Simulation summary

Formula & Space group & System & Method & Remark & Result & measured \\
\hline
YW4Cu3O12 & Im-3 & - & DFT (r2SCAN) & - & lattice constant a 7.576 Å; density 9.218 g/cm³; mean distance to the nearest neighbour 2.033 Å; mean distance from W to its 6 nearest neighbours 1.981 Å & - \\
PuPt5 & F-43m & - & DFT (PBEsol) & not the ground state & lattice constant a 7.415 Å & - \\
Mg$_2$CoZn$_3$ & No. 166 & - & DFT (r2SCAN) & - & lattice constant a 5.021 Å; lattice constant c 12.22 Å & - \\
Hg$_6$SSe$_5$ & No. 5 & - & r²SCAN+D3(BJ) & - & lattice constant a 7.440 Å; lattice constant b 4.308 Å; lattice constant c 19.54 Å & - \\
MnCu$_2$In & No. 225 & Re at the Mn position ($\mathrm{Re_{Mn}}$), on 1 of 8 sublattice sites & DFT (r2SCAN) & - & lattice constant a 6.163 Å; mean distance from the doped site to its 8 nearest neighbours 2.663 Å; change in volume per atom -0.216 % & - \\
CePtSi & I41md & As substituting for Si, 25% As & DFT (PBEsol) & - & lattice constant a 4.075 Å; lattice constant c 14.74 Å; mean distance from the doped site to its 3 nearest neighbours 2.491 Å; change in volume per atom 0.890 % & - \\
CrCuAl & No. 129 & - & DFT (r2SCAN) & - & lattice constant a 2.942 Å; lattice constant c 8.515 Å; density 6.421 g/cm³; mean distance to the nearest neighbour 2.464 Å; shortest distance between two atoms 2.376 Å & - \\
Y$_3$C$_2$ & No. 166 & - & DFT (r2SCAN) & - & lattice constant a 3.632 Å; lattice constant c 28.19 Å; density 4.497 g/cm³; mean distance to the nearest neighbour 2.434 Å; shortest distance between two atoms 2.384 Å & - \\
CuSiO$_3$ (copper(II) metasilicate) & No. 51 & - & r²SCAN+rVV10 & not the ground state & lattice constant a 8.566 Å; lattice constant b 2.831 Å; lattice constant c 4.620 Å & a = 8.774, b = 2.833, c = 4.636 Å (orthorhombic, CuGeO3 type, powder, standard setting, X-ray diffraction, on the paper's own axes) \\
Mg$_3$V$_2$O$_8$ (magnesium orthovanadate) & No. 64 & Sb at the Mg position ($\mathrm{Sb_{Mg}}$) (site 2 of 2), on 1 of 6 sublattice sites & DFT (r2SCAN) & - & lattice constant a 6.181 Å; lattice constant b 11.68 Å; lattice constant c 8.336 Å; mean distance from the doped site to its 6 nearest neighbours 2.243 Å; change in volume per atom 5.196 % & - \\
MnPtNi2 & I-4m2 & - & DFT (PBEsol) & - & lattice constant a 3.622 Å; lattice constant c 7.312 Å & - \\
Hf$_4$PdGa & No. 124 & Au at the Pd position ($\mathrm{Au_{Pd}}$), on 1 of 4 sublattice sites & DFT (r2SCAN) & - & lattice constant a 6.663 Å; lattice constant c 5.324 Å; mean distance from the doped site to its 10 nearest neighbours 2.828 Å; change in volume per atom 0.634 % & - \\